First-principles data

[DFT-PBEsol] cubic SrTiO3 [Pm-3m], at 4 GPa: effective mass of electrons = 0.53 m0; vs experiment: SrTiO3 (Pm-3m): electron mass = 1.8 mₑ (roughly, a density-of-states mass, at light doping, below 9 K, from the electronic specific heat, on Nb-doped single crystals)
[DFT-PBEsol] Ge2ZrTiO6 [Pmm2, #25]: effective mass of electrons = 0.44 m0
[DFT-PBEsol] AlY3O6 [R3, #146]: effective mass of electrons = 0.54 m0
[DFT-PBE] Hf2CaBaO6 [P4/mmm, #123]: effective mass of electrons = 0.49 m0
[DFT-r2SCAN] Hf2ZrPb3O9 [P4/mmm, #123] (remark: doubtful): effective mass of electrons = 0.29 m0
[DFT-PBEsol] alpha-quartz GeO2: effective mass of electrons = 0.40 m0
[DFT-PBEsol] ordered In0.25Al0.75P [Pm, #6]: effective mass of electrons = 0.32 m0
[PBE+D3] GaSe, atomically thin sheet: effective mass of electrons = 0.26 m0
[DFT-PBEsol] Zr2SrBaO6 [Amm2, #38] (remark: doubtful: the result may have an error that comes from the set-up or the analysis): effective mass of electrons = 0.52 m0
[DFT-PBEsol] GaAlInScO6 [R3, #146], biaxial ε_∥ = -1.5%, (0001) plane: effective mass of electrons = 0.35 m0
[DFT-PBEsol] InGaO3 [R32, #155], uniaxial [0001] strain of +1.5%, laterally clamped: effective mass of electrons = 0.17 m0
[PBE+D3(BJ)] CdHgPCl [Pmm2]: effective mass of electrons = 0.17 m0
[DFT-PBEsol] SnZnMgO4 [Imma, #74], biaxial ε_∥ = +1%, (001) plane: effective mass of electrons = 0.27 m0
[DFT-PBEsol] Ti3La4O12 [R-3, #148], biaxial ε_∥ = -0.75%, (0001) plane: effective mass of electrons = 1.63 m0
[DFT-r2SCAN] In5LiTe8 [C2, #5]: effective mass of electrons = 0.14 m0
[DFT-PBEsol] TiZrCa2O6 [P4mm, #99]: effective mass of electrons = 0.75 m0